formula; symmetry; case; method; result; experiment
Al2ScN3; P3m1; -; PBEsol; average volume per atom 11.6 Å³ per atom; -
hexagonal WSSe; P-6m2, hexagonal; +1.6% biaxial strain in the (0001) plane; GFN1-xTB (tight binding); average volume per atom 18.3 Å³ per atom; -
La2O3; Pbcn; -; r2SCAN; "ρ_calc 6.294 g/cm3; nearest-neighbor distance averaged over all atoms 2.385 Å; unit cell dimension a 8.911 Å; b-axis lattice constant 6.183 Å; unit cell dimension c 6.241 Å; mean distance d_avg of the 6 nearest atoms from the La site 2.455 Å"; La2O3 (P-3m1): density 6.51 g/cm³ (theoretical full density)
trigonal Bi4SeS; P-3m1, trigonal; -; rev-vdW-DF2; enthalpy of formation -0.19 eV per atom; -
hexagonal Ga2TeSe; P-6m2, hexagonal; -; PET-OMAD-S+D3(BJ) (machine-learned potential); "c44 12.96 GPa; Poisson's ratio (Voigt–Reuss–Hill average) 0.265"; -
hexagonal CoRhAs; P-62m, hexagonal; -; PBEsol; enthalpy of formation -0.16 eV per atom; -
tetragonal CaH2; P42/nmc, tetragonal; at 16 GPa; PBE; average volume per atom 10.5 Å³ per atom; CaH2 (Pnma) at ambient pressure: volume 11.98 Å³/atom (diffraction)
Ge3C; R3m; -; GFN1-xTB (tight binding); "polycrystalline shear modulus in the Voigt-Reuss-Hill approximation 28.84 GPa; VRH Young's modulus 78.44 GPa; c11 117.6 GPa; c12 87.19 GPa; c13 60.23 GPa; c33 197.2 GPa"; -